Q: What does MACE-MPA-0+D3(BJ) (machine-learned potential) give for monoclinic GeSi$_2$N$_4$ (Pm, #6)?
A: The volume per atom is 11.1 A^3/atom.

Task: estimate the SevenNet-l3i5 (machine-learned potential) result for cubic Li$_2$O (Fm$\bar{3}$m, #225).
Answer: volume per atom 8.4 A^3/atom
Measurements on Li2O (Fm-3m) find a volume of 8.19 Å³/atom (diffraction).